CoNi2Se4 (space group C2/m), (010) slab, 7.2 Å film; DFT-HSE06; calculated energy band gap: 0.0 eV
BNi2Pd (space group Cmcm), (001) slab, 10.0 Å film; DFT-HSE06; calculated energy band gap: 0.0 eV
thortveitite-type As2Co2O7; HISS; calculated energy band gap: 4.9 eV
NaHgSe (space group C2/m), (010) surface, 8.0 Å film; HSE12; calculated energy band gap: 2.9 eV
AsGeMgSb (space group I212121); DFT-PBEsol; calculated energy band gap: 0.3 eV
H6Mg2Ru (space group Fm-3m), (111) slab, 7.6 Å film; BLYP; calculated energy band gap: 3.1 eV
C3Ti2V (space group I4/mmm), (100) slab, 7.5 Å film; DFT-PBEsol; calculated energy band gap: 0.0 eV
Ge2Sc (space group Cmcm), (001) slab, 7.6 Å film; DFT-HSE06; calculated energy band gap: 0.0 eV [measured: bulk Ge2Sc (Cmcm): band gap 0 eV (a metal, no gap)]
MoPtTi3 (space group Cmcm), (001) slab, 8.8 Å film; DFT-r2SCAN; calculated energy band gap: 0.0 eV
HfVCo2Si2 (space group Pmn21); TASK; calculated energy band gap: 0.0 eV
AsBa4La4Sb3 (space group Amm2); DFT-PBEsol (remark: doubtful: it relaxed to a cell whose proportions differ from the given one's by over 8%); calculated energy band gap: 0.0 eV
AuCu2Hf3Zn3 (space group P-62m), (10-10) slab, 6.0 Å film; DFT-HSE06; calculated energy band gap: 0.0 eV
GeNiZr4 (space group I422), (100) slab, 9.7 Å film; DFT-HSE06; calculated energy band gap: 0.0 eV
Cu2SSeSr2Te4Y2 (space group Amm2); DFT-r2SCAN; calculated energy band gap: 0.9 eV
AgS2Y (space group P2/m), (100) slab, 19.4 Å film; DFT-HSE06; calculated energy band gap: 3.0 eV
Cu2S3Sn (space group Imm2), (010) slab, 17.1 Å film; HSEsol; calculated energy band gap: 0.7 eV